compound  space group  case  measured  method  result
InP  P42/mnm  -  InP (F-43m): density 4.79 g/cm³ (300 K)  DFT (PBEsol)  crystallographic density D_x 4.517 g/cm³; mean NN distance 2.527 Å; a 7.175 Å; c-axis length 4.165 Å; ⟨d⟩ from the P site to its 4 NNs 2.551 Å
AgPt2B  R3m  -  -  r2SCAN meta-GGA  crystallographic density D_x 14.70 g/cm³; mean NN distance 2.328 Å; a 3.121 Å; c-axis length 20.45 Å; ⟨d⟩ from the Pt site to its 3 NNs 2.148 Å
Ti2SSeTe2  P3m1  -  -  rVV10  crystallographic density D_x 5.136 g/cm³; mean NN distance 2.605 Å; a 3.657 Å; c-axis length 12.89 Å; mean radius of the first coordination shell around the titanium site 2.602 Å
BeGeP2  I-42d  -  -  r2SCAN meta-GGA  crystallographic density D_x 3.412 g/cm³; mean NN distance 2.212 Å; a 5.185 Å; c-axis length 10.40 Å; ⟨d⟩ from the P site to its 4 NNs 2.250 Å
Cu2Zr8InMg  I4/mmm  -  -  r2SCAN meta-GGA  crystallographic density D_x 6.560 g/cm³; mean NN distance 3.001 Å; a 4.487 Å; c-axis length 25.05 Å; mean nearest-neighbour (NN) distance of magnesium for a coordination number of 12 3.198 Å; mean nearest-neighbour (NN) distance of indium for a coordination number of 12 3.198 Å
ordered Ba0.5Sr0.5O2  Cmmm  -  -  r2SCAN meta-GGA  crystallographic density D_x 5.204 g/cm³; mean NN distance 1.870 Å; mean nearest-neighbour (NN) distance of barium for a coordination number of 10 2.700 Å; mean nearest-neighbour (NN) distance of strontium for a coordination number of 10 2.699 Å
B6Si  R-3m  -  B6Si (Pnnm): density 2.43 g/cm³ (theoretical density)  r2SCAN meta-GGA  crystallographic density D_x 2.361 g/cm³; mean NN distance 1.785 Å; a 6.171 Å; c-axis length 11.90 Å; mean nearest-neighbour (NN) distance of silicon for a coordination number of 3 1.951 Å
HgSO4  Pmn21  -  density 6.47 g/cm³, a = 6.581, b = 4.785, c = 4.821 Å (diffraction, on the paper's own axes)  HSE06 hybrid DFT  crystallographic density D_x 6.239 g/cm³; mean NN distance 1.598 Å; a 6.555 Å; unit-cell edge length b 4.885 Å; c-axis length 4.932 Å; ⟨d⟩ from the Hg site to its 6 NNs 2.459 Å
CrFe2I6  C2/m  -  -  r2SCAN+rVV10  crystallographic density D_x 5.357 g/cm³; mean NN distance 2.717 Å; a 19.30 Å; unit-cell edge length b 3.858 Å; c-axis length 7.998 Å; conventional unit-cell parameter β 105.6 °
Mg4SeTe3  Pmn21  -  -  HSE06 hybrid DFT  crystallographic density D_x 3.654 g/cm³; mean NN distance 2.666 Å; a 8.978 Å; unit-cell edge length b 7.770 Å; c-axis length 7.284 Å; mean nearest-neighbour (NN) distance of selenium for a coordination number of 4 2.595 Å
PbPtWO6  P312  -  -  HSE06 hybrid DFT  crystallographic density D_x 8.862 g/cm³; mean NN distance 1.999 Å; a 5.249 Å; c-axis length 5.357 Å; ⟨d⟩ from the Pb site to its 6 NNs 2.555 Å
SeAsPO6F2  P3  -  -  HSE06+D3  crystallographic density D_x 3.485 g/cm³; mean NN distance 1.633 Å; a 5.046 Å; c-axis length 6.891 Å; mean nearest-neighbour (NN) distance of phosphorus for a coordination number of 4 1.523 Å; mean nearest-neighbour (NN) distance of arsenic for a coordination number of 4 1.680 Å
ordered HfS1.5Te0.5  P3m1  -  -  r2SCAN+D3(BJ)  crystallographic density D_x 6.607 g/cm³; mean NN distance 2.597 Å; a 3.705 Å; c-axis length 12.28 Å; ⟨d⟩ from the Hf site to its 6 NNs 2.626 Å
L12 MnNi3  Pm-3m  -2% uniaxial strain along [001]  -  r2SCAN meta-GGA  crystallographic density D_x 8.633 g/cm³; mean NN distance 2.493 Å; shortest Ni nearest-neighbour distance 2.493 Å; longest Ni bond length in the first coordination shell 2.528 Å; mean ε_trans 0.756 %
Sn2PtSe5S  Cm  -  -  r2SCAN+rVV10  crystallographic density D_x 6.421 g/cm³; mean NN distance 2.507 Å; a 6.484 Å; unit-cell edge length b 11.25 Å; c-axis length 6.093 Å; conventional unit-cell parameter β 91.37 °
AlGa2PO7  Cm  -  -  r2SCAN meta-GGA  crystallographic density D_x 4.353 g/cm³; mean NN distance 1.693 Å; a 6.271 Å; unit-cell edge length b 7.932 Å; c-axis length 5.006 Å; conventional unit-cell parameter β 108.6 °
NaAgCdSiO4  I-4  -  -  r2SCAN meta-GGA  crystallographic density D_x 5.050 g/cm³; mean NN distance 1.875 Å; a 4.666 Å; c-axis length 10.13 Å; ⟨d⟩ from the Si site to its 4 NNs 1.642 Å
Ga2AlPt3Y6  C2  -  -  r2SCAN meta-GGA  crystallographic density D_x 7.723 g/cm³; mean NN distance 2.843 Å; a 9.581 Å; unit-cell edge length b 10.94 Å; c-axis length 5.826 Å; conventional unit-cell parameter β 115.2 °
Ag2Ba2S3O  Fmmm  -  -  r2SCAN meta-GGA  crystallographic density D_x 5.192 g/cm³; mean NN distance 2.541 Å; a 8.326 Å; unit-cell edge length b 9.499 Å; c-axis length 9.746 Å; mean nearest-neighbour (NN) distance of oxygen for a coordination number of 2 2.189 Å
AuLaS3  P21/m  -  -  r2SCAN meta-GGA  crystallographic density D_x 5.690 g/cm³; mean NN distance 2.481 Å; a 4.444 Å; unit-cell edge length b 7.647 Å; c-axis length 7.634 Å; conventional unit-cell parameter β 103.6 °
SrBaICl3  R3m  -  -  r2SCAN meta-GGA  crystallographic density D_x 3.574 g/cm³; mean NN distance 3.069 Å; a 5.027 Å; c-axis length 29.18 Å; mean nearest-neighbour (NN) distance of chlorine for a coordination number of 4 3.146 Å; mean nearest-neighbour (NN) distance of iodine for a coordination number of 4 3.488 Å
AgZnPd4Ca4  C2/m  -  -  r2SCAN meta-GGA  crystallographic density D_x 5.865 g/cm³; mean NN distance 2.736 Å; a 7.209 Å; unit-cell edge length b 8.579 Å; c-axis length 7.204 Å; conventional unit-cell parameter β 105.2 °
AlAuCa  P4/nmm  -  -  r2SCAN meta-GGA  crystallographic density D_x 6.619 g/cm³; mean NN distance 2.802 Å; a 4.309 Å; c-axis length 7.134 Å; ⟨d⟩ from the Au site to its 4 NNs 2.615 Å
Pd9Al2Sn  P-3m1  -  -  r2SCAN meta-GGA  crystallographic density D_x 10.40 g/cm³; mean NN distance 2.737 Å; a 5.542 Å; c-axis length 6.783 Å; mean nearest-neighbour (NN) distance of tin for a coordination number of 12 2.788 Å; mean nearest-neighbour (NN) distance of aluminum for a coordination number of 12 2.762 Å